β1-Cu$_3$Al (space group Fm-3m, #225), +1% equibiaxial strain in (111)
functional: r2SCAN
density of states within about 0.2 eV of the Fermi energy: 0.258 states/eV per atom
Fermi-surface average of v$_F$: 12.15 10⁵ m/s
strain-induced change in total energy: 2.552 meV atom⁻¹
average in-plane stress (tensile positive): 3.388 GPa

monoclinic Mg$_6$NbV$_2$Pb$_3$ (space group C2/m, #12)
functional: r2SCAN
calculated density: 6.453 g cm⁻³
average nearest-neighbour interatomic distance: 3.047 Å
lattice constant a: 10.68 Å
cell length b: 6.171 Å
unit-cell edge length c: 7.512 Å
lattice angle β of the conventional cell: 90.63 deg

rhombohedral silver aluminum telluride (space group R-3m, #166)
functional: PET-OMat-S+D3(BJ) (machine-learned potential)
formation energy: -0.14 eV atom⁻¹

tetragonal lead(IV) sulfide (space group I4/mcm, #140), [100] axis strained by +3.6%, remaining dimensions unchanged
functional: LDA
strain-induced change in total energy: 7.604 meV atom⁻¹
σ$_{uniaxial}$ (tensile > 0): 2.948 GPa

monoclinic silver aluminum sulfide (space group C2, #5), fixed AuAlS$_2$ cell
functional: HSE06
calculated smallest direct gap: 2.709 eV
experiment: unstrained AgAlS2 (I-42d): band gap = 3.13 eV (single crystal, room-temperature gap)

Cs2HfCl4Br2 (space group I4/mmm)
functional: AM05
calculated band-gap energy: 3.64 eV

Y2TeSe (space group R3m)
functional: BEEF-vdW
volume: 26.8 Å3/atom

Pb2ZnSnTe4 (space group P4mm)
functional: PBEsol
density of states within about 0.2 eV of the Fermi energy: 0.177 states/eV per atom

LaTlS2 (space group R3m)
functional: PBEsol
formation energy: -1.48 eV atom⁻¹

orthorhombic barium sulfate (space group Cmcm, #63)
functional: PBEsol
low-frequency dielectric constant: 7.1
experiment: BaSO4 (barite, Pnma): static permittivity = 7.65 (single crystal, principal axis 1)

AlSb (space group F-43m), -1% uniaxial strain along [111]
functional: r2SCAN
lowest q = 0 optical phonon frequency ν$_{opt}$ (minus sign if imaginary): 316.9 cm-1
average κ$_L$ at room temperature: 60.30 W m⁻¹ K⁻¹
phonon thermal conductivity κ$_{ph}$ in the plane normal to c at room temperature: 60.50 W m⁻¹ K⁻¹
lattice thermal conductivity in the c direction at room temperature: 59.89 W m⁻¹ K⁻¹
Tr(κ$_L$)/3 at room temperature with zero isotopic mass variance: 63.34 W m⁻¹ K⁻¹
experiment: AlSb (F-43m): thermal conductivity = 60 W/(m K) (298 K, undoped); unstrained AlSb (F-43m): thermal conductivity = 0.6 W/(cm K), or 60 W/(m K) (298 K, lattice part); unstrained AlSb (zincblende, F-43m): thermal conductivity = 57 W/(m K) (298 K)

hexagonal WCu$_5$ (space group P-62m, #189), fixed WRu$_5$ cell
functional: PBEsol
remark: doubtful
bare c-axis plasma frequency ω$_p$,c: 2.859 eV

trigonal Ti$_6$N (space group P-31m, #162), +0.5% equibiaxial strain in (0001)
functional: PBEsol
lowest q = 0 optical phonon frequency ν$_{opt}$ (minus sign if imaginary): 159.0 cm-1

In2AlN3 (space group P3m1), -3% biaxial strain in the (0001) plane, other dimensions held
functional: HSE06
calculated band-gap energy: 1.44 eV

Al (space group Fm-3m), -3.6% uniaxial strain along [111]
functional: r2SCAN
density of states within about 0.2 eV of the Fermi energy: 0.341 states/eV per atom
Fermi-surface average of v$_F$: 15.51 10⁵ m/s
polarization-averaged intraband plasma energy: 12.44 eV
Drude ħω_p (ab-plane component): 12.65 eV
bare c-axis plasma frequency ω$_p$,c: 12.00 eV
orientation-averaged ρλ product: 5.374 10⁻¹⁶ Ω m²
experiment: unstrained Al (Fm-3m): plasma energy = 14.76 eV (Drude parameter), plasma energy = 14.98 eV, plasma energy = 15.2 eV (from fit of measured dielectric function to free-electron model, optical), product of resistivity and mean free path = 7.6 10⁻¹⁶ Ω m² (single crystal, by Fuchs' model, residual resistivity against thickness)

rhombohedral Ti$_2$CS (space group R3m, #160)
functional: PBEsol
volume: 12.1 Å3/atom
experiment: Ti2CS (P63/mmc): volume = 12.49 Å³/atom (diffraction)

CoSb3 (space group Im-3), at 0.5 GPa
functional: HSE06
calculated smallest direct gap: 0.806 eV
experiment: CoSb3 (skutterudite, Im-3) at ambient pressure: band gap = 0.2 eV (approximate)

chalcopyrite copper indium telluride
functional: HSE06
calculated band-gap energy: 0.97 eV
experiment: band gap = 1.06 eV

monoclinic TlLiZn$_3$O$_4$ (space group Cm, #8)
functional: HSE06+BSE
refractive index n at 589 nm with electron-hole interaction: 2.499

tetragonal Hf$_3$PtCu$_2$ (space group P4/mmm, #123)
functional: SevenNet-l3i5 (machine-learned potential)
lowest q = 0 optical phonon frequency ν$_{opt}$ (minus sign if imaginary): 50.77 cm-1

orthorhombic Sc$_5$In$_3$N$_8$ (space group Pmmm, #47)
functional: PET-OMAD-S (machine-learned potential)
lowest q = 0 optical phonon frequency ν$_{opt}$ (minus sign if imaginary): 105.4 cm-1

CuO8W2Y (space group P-1)
functional: SOGGA
volume: 12.7 Å3/atom
experiment: CuO8W2Y (P1): volume = 12.59 Å³/atom (diffraction)

tetragonal Ni$_2$Cu$_2$Sn (space group I4mm, #107)
functional: r2SCAN
remark: without LO-TO splitting
highest optical phonon frequency at Γ: 231 cm-1

Mo4Pt (space group R-3m)
functional: PBEsol
incompressibility: 275 GPa

rhombohedral ZnHfO$_3$ (space group R-3, #148)
functional: RPA@r²SCAN
formation energy: -2.85 eV atom⁻¹

tetragonal Cd$_2$SnGeAs$_4$ (space group I-4, #82)
functional: PET-MAD-S 1.6 (machine-learned potential)
volume: 26.8 Å3/atom

Ba2AgSi (space group R3m)
functional: PBEsol
incompressibility: 15 GPa

trigonal Hf$_3$S$_3$Se$_2$Te (space group P3m1, #156), +1.5% equibiaxial strain in (0001)
functional: r²SCAN+D3(BJ)
remark: without LO-TO splitting
highest optical phonon frequency at Γ: 308 cm-1

tetragonal Lu$_4$Ti$_2$MgZnN$_2$ (space group I4/mmm, #139)
functional: MACE-MPA-0 (machine-learned potential)
volume: 18.4 Å3/atom

SrCaAl2Si2O8F2 (space group C2), -2.25% biaxial strain in the (010) plane, other dimensions held
functional: evGW0@r²SCAN
calculated smallest direct gap: 8.745 eV

monoclinic Ca$_2$PbCl$_6$ (space group C2/m, #12)
functional: revTPSS
effective mass of electrons: 0.88 m_0

monoclinic AlBiTe$_2$ (space group C2/c, #15)
functional: r2SCAN
formation energy: -0.24 eV atom⁻¹